Simulation summary

When a freestanding sheet of S$_3$SeSn$_2$ (No. 8) (2 layers) is calculated with DFT-LDA, the calculated smallest valence-to-conduction band gap at the same k-point is 1.027 eV.

When the (101) surface of Ni2TlS2 (I4/mmm) (3.6 Å film) is calculated with DFT-LDA, the density of states within about 0.2 eV of the Fermi energy is 0.621 states/eV per atom.

When the (10-11) surface of B6P (R-3m) (9.5 Å film) is calculated with r2SCAN meta-GGA, the specific surface energy is 3.5 J m-2.

When ZrMoN2 (P-6m2) is calculated with PET-MAD-S 1.6 (machine-learned potential), the volume is 11 Å³ per atom.

We ran GGA-PBEsol on Br$_2$Cl$_3$Na$_5$ (No. 12) and found that its formation energy is -1.8 eV per atom.

As measured, In (I4/mmm) has a mean surface energy of 0.63 J/m² (generally measured just below melting point). When the (111) surface of In (Im-3m) (8.6 Å film) is calculated with GGA-PBE (remark: doubtful: it includes the strain energy of another functional's geometry), the specific surface energy is 0.3 J m-2.

We ran DFT-LDA on Te substituting for S (next to 3 Nb) in NbSnS4 (P-3m1) (1 in 16) (remark: doubtful: it includes the strain energy of another functional's geometry) and found that its substitution energy is 1.0 eV.

We ran DFT-LDA on the AlGaInP$_3$(11$\bar{2}$0) surface (No. 156) (5.9 Å film) and found that its electron affinity is 5.1 eV.

In the lab, Sb (R-3m) shows a = 4.31, c = 11.25 Å (rhombohedral) and a density of 6.68 g/cm³ (α). We ran GGA-PBEsol on gray antimony (Sb) and found that its unit-cell parameter a is 4.313 angstrom, its c lattice constant is 11.03 angstrom, its D$_{calc}$ is 6.826 g/cm3, its average nearest-neighbor distance ⟨d$_{NN}$⟩ is 2.920 angstrom and its shortest interatomic distance is 2.920 angstrom.

We ran GGA-PBEsol on Nb$_{\mathrm{Zr}}$ (site 1 of 2) in HfO$_8$Zr$_3$ (No. 25) (1 in 6) and found that its net spin magnetisation per cell is 0.999 Bohr magnetons.

When I2Pb (R-3m) is measured, the volume is 41.84 Å³/atom (diffraction). We ran DFT-LDA on 6R-I$_2$Pb (No. 166) and found that its volume is 39 Å³ per atom.

When Al$_3$GaN$_4$ (No. 215) is calculated with GGA-PBE (remark: doubtful: it includes the strain energy of another functional's geometry), the ΔH$_{mix}$ relative to GaN (F$\bar{4}$3m) and AlN (F$\bar{4}$3m) is 1.146 meV per atom.

We ran r²SCAN+rVV10 on C$_{\mathrm{N}}$ (site 5 of 6) in AlInN$_2$ (No. 156) (16.7% C) and found that its calculated HOMO-LUMO energy gap ΔE$_{HL}$ is 0.000 eV.

When Rb2CaZnBr6 (Fm-3m) is calculated with GGA-PBE, the formation energy is -1.6 eV per atom.

When AlGaN$_2$ (No. 160) is calculated with GGA-PBE, the calculated largest spacing between adjacent energy levels near the Fermi level is 2.802 eV and the calculated HOMO-LUMO energy gap ΔE$_{HL}$ is 2.802 eV.

When CuHg3S4 (Pmm2) is calculated with GGA-PBEsol, the formation energy is -0.2 eV per atom.

When COTi$_2$ (No. 166) is calculated with GGA-PBEsol, the formation energy is -1.9 eV per atom.

We ran GGA-PBEsol on the O$_4$TaY(100) surface (No. 119) (4.0 Å film) (remark: doubtful: it includes the strain energy of another functional's geometry) and found that its specific surface energy is 0.6 J m-2.

We ran GGA-PBEsol on Al$_5$As$_4$P (No. 119) and found that its directional harmonic mean hole mass ⟨1/m$_h$*⟩⁻¹ is 0.255 m_0, its modulus of rigidity (Hill average) is 40.67 GPa, its E$_{Hill}$ is 103.3 GPa, its elastic constant C$_{11}$ is 137.8 GPa and its elastic constant C$_{12}$ is 31.34 GPa.

We ran DFT-LDA on Ga4SbAs3 (P3m1) and found that its calculated HOMO-LUMO energy gap ΔE$_{HL}$ is 0.000 eV.

We ran GGA-PBEsol on Sb$_{\mathrm{Se}}$ (3-fold site) in a sheet of Bi$_2$Se$_3$ (8.33% Sb) (remark: doubtful: the moment doesn't fit the electron count, so bands are partly filled on this k-mesh) and found that its net spin magnetisation per cell is 0.776 Bohr magnetons and its largest single-site spin moment (m$_{max}$) is 0.095 Bohr magnetons.

When Cd$_{\mathrm{Ga}}$ in Cu$_2$GaInSe$_4$ (No. 82) (1 in 4) is calculated with GGA-PBEsol, the unit-cell parameter a is 5.660 angstrom, the c lattice constant is 11.46 angstrom, the average nearest-neighbor distance at the 4-coordinate dopant site is 2.603 angstrom and the per-atom volume change ΔV/V$_0$ is 1.103 %.

In experiments on GeBiSbTe4 (trigonal, R-3m), the band gap is 0.2 eV. When GeBiSbTe4 (R3m, No. 160) is calculated with rVV10, the calculated bandgap is 0.3 eV.

We ran GGA-PBEsol on C$_2$NiY (No. 38) and found that its formation energy is -0.4 eV per atom.

We ran PBE+D4 on O$_{\mathrm{i}}^{×}$ in delafossite CuInO$_2$ (No. 166) (28-atom cell, from the pure elements) (remark: doubtful: it includes the strain energy of another functional's geometry) and found that its formation energy E$_f$ is -0.8 eV.

We ran GGA-PBE on Na$_2$NbO$_6$Ta (No. 83) (remark: doubtful: it includes the strain energy of another functional's geometry) and found that its formation energy is -2.6 eV per atom.

When the F$_4$PbSr(11$\bar{2}$0) surface (No. 166) (8.3 Å film) is calculated with GGA-PBEsol, the IP is 6.2 eV.

We ran GGA-PBEsol on V$_{\mathrm{Si}}^{×}$ (next to 1 Ge and 3 Si) in GeSi$_3$ (No. 160) (28-atom cell) and found that its average outward movement of the atoms coordinating the defect site is -0.254 angstrom and its largest atomic shift in the host crystal is 0.432 angstrom.

When the baddeleyite-type HfO$_2$(001) surface (10.3 Å film) is calculated with GGA-PBEsol, the average nearest-neighbor distance ⟨d$_{NN}$⟩ is 2.012 angstrom, the z$_{max}$ − z$_{min}$ of the slab's atomic positions is 9.927 angstrom and the shortest interatomic distance is 1.952 angstrom.

When a freestanding sheet of BiSbSe$_2$Te is calculated with GGA-PBEsol, the IP is 5.6 eV.

When Ge$_2$Mg$_3$N$_3$P$_3$Si (No. 157) is calculated with GGA-PBEsol, the directional harmonic mean hole mass ⟨1/m$_h$*⟩⁻¹ is 0.352 m_0, the modulus of rigidity (Hill average) is 41.42 GPa, the E$_{Hill}$ is 106.8 GPa, the highest Gamma-point phonon wavenumber of the calculated cell is 895.6 cm⁻¹, the Voigt-Reuss-Hill Poisson ratio ν$_{VRH}$ is 0.289 and the polycrystalline longitudinal sound velocity is 6.583 km s⁻¹.

In experiments on ZnSe0.5Te0.5 (alloy, F-43m), the band gap is 2.3 eV. We ran r2SCAN meta-GGA on SeTeZn$_2$ (No. 156) and found that its calculated largest spacing between adjacent energy levels near the Fermi level is 0.936 eV and its calculated HOMO-LUMO energy gap ΔE$_{HL}$ is 0.936 eV.